Simulation summary

formula; space group; system; experiment; method; remark; result
wurtzite AlN with 16.7% Zn and 16.7% Hf on the cation sublattice; -; (0001) film, +1% biaxial strain, one Al32Zn8Hf8N48 SQS; -; PBEsol; not checked against measurements; "lattice constant a 3.251 Å; lattice constant c 5.002 Å"
vacancy-compensated Y-doped Pca2₁ HfO2, Y on 6.25% of cation sites and vacancies on 1.56% of O sites; -; (111) film, -2% biaxial strain, one Hf30Y2O63 SQS; -; LDA; not checked against measurements; "lattice constant a 5.145 Å; lattice constant b 4.959 Å; lattice constant c 5.005 Å"
polar orthorhombic (Pca21) HfO2 with Al on 6.25% of the cation sites and compensating vacancies on 1.56% of the O sites; -; (001) film at 0% biaxial strain, one quasi-random Hf30Al2O63 cell; -; LDA; not checked against measurements; "lattice constant a 5.167 Å; lattice constant b 4.959 Å; lattice constant c 4.987 Å"
polar orthorhombic (Pca21) Hf0.5Zr0.5O2 with Y on 6.25% of the cation sites and Ta on 6.25% of the cation sites; -; relaxed lattice parameters and positions (zero stress), one Hf14Zr14Y2Ta2O64 SQS, no configurational averaging; -; LDA; not checked against measurements; "lattice constant a 5.202 Å; lattice constant b 5.007 Å; lattice constant c 5.024 Å"
Ca+Ti co-substituted GaN in the zinc blende structure (cation site fractions: Ca 8.33%, Ti 8.33%); -; relaxed lattice parameters and positions (zero stress), one Ga40Ca4Ti4N48 SQS, no configurational averaging; -; r2SCAN+rVV10; not checked against measurements; lattice constant a 4.557 Å
NiAs-type BiRh; #194; -; a = 4.08 Å (NiAs type); r2SCAN; the lattice has imaginary phonons at 295 K in one or more functionals; "lattice constant a 4.130 Å; lattice constant c 5.692 Å"
TiO2 (rutile); -; epitaxial (001) film, -0.5% misfit strain, P42/mnm phase, ideal rutile frame with a ≤ b; -; PBEsol; "not checked against measurements; its symmetry isn't settled"; "lattice constant a 4.570 Å; lattice constant b 4.570 Å; lattice constant c 2.948 Å; volume per formula unit 30.79 Å³"
polar orthorhombic (Pca21) Hf0.5Zr0.5O2 with Gd on 6.25% of the cation sites, Ti on 3.12% of the cation sites and compensating vacancies on 1.56% of the O sites; -; stress-free, one quasi-random Zr15Hf14Gd2TiO63 cell; -; r2SCAN; not checked against measurements; "lattice constant a 5.268 Å; lattice constant b 5.080 Å; lattice constant c 5.108 Å"
ZrO2:Ce (Pca2₁, Ce on 6.25% of cation sites); -; (111) film, +2% biaxial strain, one Zr30Ce2O64 SQS; -; r2SCAN+rVV10; not checked against measurements; "lattice constant a 5.335 Å; lattice constant b 5.132 Å; lattice constant c 5.144 Å"
vacancy-compensated La-doped Pca2₁ HfO2, La on 18.8% of cation sites and vacancies on 4.69% of O sites; -; relaxed lattice parameters and positions (zero stress), one Hf26La6O61 SQS, no configurational averaging; -; HSE06; "not checked against measurements; the polar phase is strongly distorted"; "lattice constant a 5.285 Å; lattice constant b 5.182 Å; lattice constant c 5.183 Å"
layered hexagonal Al0.67Sc0.33N (layers constrained to be planar) doped with 6.25% Zn on the cation sublattice and charge-compensated by 2.08% vacancies on the N sublattice; -; relaxed lattice parameters and positions (zero stress), one Al29Sc16Zn3N47 SQS, no configurational averaging; -; PBEsol; not checked against measurements; "lattice constant a 3.450 Å; lattice constant c 4.274 Å"
rock salt AlN with Dy on 16.7% of the cation sites; -; stress-free, one quasi-random Al40Dy8N48 cell; -; r2SCAN+rVV10; not checked against measurements; lattice constant a 4.238 Å
zinc blende AlN with Zn on 4.17% of the cation sites and Ta on 2.08% of the cation sites; -; stress-free, one quasi-random Al45Zn2TaN48 cell; -; PBEsol; not checked against measurements; lattice constant a 4.395 Å
bulk rock-salt VN; -; cell fully optimized at zero pressure; -; r2SCAN+rVV10; not checked against measurements; lattice constant a 4.097 Å
rock salt Al0.67Sc0.33N with B on 4.17% of the cation sites; -; stress-free, one quasi-random Al30Sc16B2N48 cell; -; r2SCAN+rVV10; not checked against measurements; lattice constant a 4.221 Å
layer-ordered wurtzite AlN with In on 8.33% of cation sites, all in every second (0001) cation layer; -; σ = 0, Al44In4N48 supercell; -; LDA; not checked against measurements; "lattice constant a 3.121 Å; lattice constant c 5.010 Å"
layered hexagonal (held flat) AlN with La on 16.7% of the cation sites; -; clamped to the wurtzite phase's (0001) plane at +1% biaxial strain, one quasi-random Al40La8N48 cell; -; r2SCAN+rVV10; not checked against measurements; "lattice constant a 3.278 Å; lattice constant c 5.007 Å"
zinc blende Al0.83Sc0.17N doped with 8.33% La on the cation sites; -; relaxed lattice parameters and positions (zero stress), one Al36Sc8La4N48 SQS, no configurational averaging; -; r2SCAN; not checked against measurements; lattice constant a 4.550 Å
vacancy-compensated Ba-doped Pca2₁ HfO2, Ba on 6.25% of cation sites and vacancies on 3.12% of O sites; -; (001) film, 0% biaxial strain, one Hf30Ba2O62 SQS; -; LDA; not checked against measurements; "lattice constant a 5.226 Å; lattice constant b 4.973 Å; lattice constant c 5.054 Å"
RhPb; P6/mmm; -; a = 5.678, c = 4.428 Å (diffraction); RPBE; the lattice has imaginary phonons at 295 K in one or more functionals; "lattice constant a 5.7999 Å; lattice constant c 4.5582 Å"
Ca2Ag7; Cmcm; axes b < a < c; -; r2SCAN; -; "lattice constant a 9.471 Å; lattice constant b 5.532 Å; lattice constant c 14.059 Å"
rutile-type TiO2 with 1 substitutional Zn on the Ti sublattice and 1 vacancy on the O sublattice per 8-formula-unit cell; -; space group Cm, lowest-energy configuration sampled, fully relaxed at zero pressure, a ≤ b in the parent rutile frame; -; PBEsol; not checked against measurements; "lattice constant a 4.616 Å; lattice constant b 4.616 Å; lattice constant c 2.966 Å; volume per formula unit 31.59 Å³; largest deviation of a cell angle from 90° 1.9 degrees"
zinc blende Al0.67Sc0.33N with compensating vacancies on 2.08% of the cation sites and compensating vacancies on 2.08% of the N sites; -; stress-free, one quasi-random Al31Sc16N47 cell; -; r2SCAN; -; lattice constant a 4.545 Å
vacancy-compensated Y-doped Pca2₁ ZrO2, Y on 6.25% of cation sites and vacancies on 1.56% of O sites; -; relaxed lattice parameters and positions (zero stress), one Zr30Y2O63 SQS, no configurational averaging; -; LDA; -; "lattice constant a 5.220 Å; lattice constant b 5.032 Å; lattice constant c 5.060 Å"